| Crystal | Symmetry | Case | Theory | Remark | Result | lab value |
|---|---|---|---|---|---|---|
| rhombohedral ordered Hf₀.₅Ti₀.₅N | R3̄m | - | the RPA on the volume (on r2SCAN's orbitals) | - | RPA equilibrium volume 10.60 Å^3/atom | - |
| orthorhombic BaSnSb₂ | Pnma | - | r2SCAN+rVV10 | - | cell volume per atom 35.0 Å^3/atom | - |
| indium(III) nitride | - | - | DFT-r2SCAN | - | formation energy from the elements -0.10 eV atom⁻¹ | formation enthalpy = -17 kJ/mol |
| ilmenite-type ZnMnO₃ | - | - | r2SCAN+rVV10 | - | density 5.80 g/cc; energy above the convex hull of competing phases 3 meV per atom; E_coh 4.69 eV atom⁻¹ | - |
| trirutile-type nickel antimonate | - | - | r2SCAN+U | - | band strength A of the most intense infrared absorption 1951 km/mol per formula unit; total IR intensity per unit volume 62.61 km/mol per Å³; ratio of strongest-line to total infrared intensity (I_max/I_tot) 31 %; maximum zone-center phonon frequency without the nonanalytic correction 797 cm^-1 | - |
| orthorhombic Cu₂CdGeTe₂S₂ | Pmn2₁ | - | DFT-HSE06 | - | calculated Eg 1.55 eV | - |
| cubic MgPd₂Sb | Fm3̄m | - | DFT-PBEsol | - | density 8.87 g/cc; energy above the convex hull of competing phases 5 meV per atom; density of states at the Fermi level 0.32 per eV per atom | - |
| MgMo2O7 | P2/c | - | r2SCAN+U | - | cell volume per atom 15.2 Å^3/atom | MgMo2O7 (P21/c): volume = 15.68 Å³/atom (diffraction) |
| cubic TiV₄W | F4̄3m | - | DFT-r2SCAN | - | formation energy from the elements -0.02 eV atom⁻¹ | - |
| rhombohedral TmIr₃Ge₇ | R3̄c | - | DFT-r2SCAN | - | hyperbolic bandwidth 0.00 eV; CIELAB chroma 1; L* colour parameter 76; red–green coordinate a* 1; b* component in CIE L*a*b* color space 0.0; flat-surface solar absorptance 49 % | - |
| tetragonal Ag₂HgSiSe₄ | I4̄2m | - | an optimally tuned hybrid with spin-orbit coupling | - | calculated Eg 1.17 eV | - |
| monoclinic Ag₂HgSiSe₂S₂ | C2 | - | r2SCAN+rVV10 | - | formation energy from the elements -0.35 eV atom⁻¹ | - |
| Cu2ZnGeTe4 | I-4 | gap: HSE06 | r2SCAN+rVV10, with independent particles | - | film thickness required to reach an optical density of 3 at 193 nm 48 nm; real part of the film's complex refractive index at 193 nm 1.67; Im(ñ) of the film at 193 nm 2.24 | - |
| Li2VF4 | Imma | - | r2SCAN+U | - | net magnetization 0.00 μ_B/atom | - |
| orthorhombic BaAuSn(011) | Imm2 | - | r2SCAN+rVV10 | - | surface energy σ 0.63 J m⁻² | - |
| monoclinic SrLaFeSnO₆ | P2₁ | - | r2SCAN+U, for one domain at 0 K | - | absolute c-axis piezoelectric strain coefficient d33 0.0 pC/N | - |
| orthorhombic V₂BC | Cmcm | - | DFT-PBEsol | - | shear modulus of elasticity 196 GPa; Young's modulus 480 GPa | - |
| tetragonal ditantalum silicide(332) | I4/mcm | - | DFT-r2SCAN | - | surface energy σ 2.77 J m⁻² | - |
| tetragonal Ba₄Bi₂O(112) | I4mm | - | r2SCAN+rVV10 | - | surface energy σ 0.64 J m⁻² | - |
| Nb2SnC MAX phase | P63/mmc | (10-12) surface | DFT-r2SCAN | - | surface energy σ 1.77 J m⁻² | - |
| orthorhombic Ba₂CuGeSi₂ | Fmmm | - | r2SCAN+rVV10 | - | formation energy from the elements -0.55 eV atom⁻¹ | - |
| orthorhombic MgCuAs | Pnma | - | DFT-r2SCAN | - | density 5.56 g/cc; energy above the convex hull of competing phases 13 meV per atom; E_coh 3.26 eV atom⁻¹ | - |
| tetragonal Na₂CdGeO₄ | I4̄ | - | TASK | - | TASK-calculated energy separation between the lowest direct gap and the fundamental gap 0.19 eV | - |
| tetragonal TlInSe2 | I4/mcm | - | r2SCAN+rVV10 | - | lowest optical phonon frequency 21 cm^-1; max. Gamma-point phonon frequency (incl. LO/TO splitting) 235 cm^-1 | - |
| Zn3Al2Te6 | R3 | - | DFT-r2SCAN | - | calculated direct band gap 2.09 eV | - |
| rhombohedral SmAg₃Te₃ | R3̄ | - | DFT-HSE06 | 4f levels left out | calculated direct band gap 1.77 eV; calculated band-gap energy (incl. SOC) 1.45 eV | - |
| orthorhombic Ho₄BS₃ | Cmmm | - | DFT-r2SCAN | - | formation energy from the elements -1.90 eV atom⁻¹ | - |
| monoclinic CuMnGaS₃ | Cm | - | DFT-r2SCAN | - | density 4.03 g/cc; energy above the convex hull of competing phases 23 meV per atom; E_coh 3.95 eV atom⁻¹ | - |
| Cu3Au-type Zr₃In(110) | - | - | DFT-r2SCAN | - | surface energy σ 1.86 J m⁻² | - |
| MgTi5O11 | Cmc21 | - | DFT-r2SCAN | - | shear modulus of elasticity 62 GPa; Young's modulus 161 GPa | - |
| trigonal Hf₂(CN₂)N₂ | P3̄m1 | - | a calculation of effective masses (r2SCAN on HSE06's structure, without spin-orbit coupling) | - | energy separation between the CBM and the opposite-spin conduction band edge 0.00 eV; splitting between the lowest and next conduction bands at the conduction band minimum 1.38 eV; minimum splitting between the top two valence bands near the VBM 0.60 eV; effective hole mass mh* along the direction of smallest mass 0.65 m0; mh* along the heaviest direction 3.06 m0; splitting between the spin-up and spin-down valence band maxima 0.00 eV | - |
| cubic NiSbAs | P2₁3 | - | r2SCAN+rVV10 | - | net magnetization 0.00 μ_B/atom | - |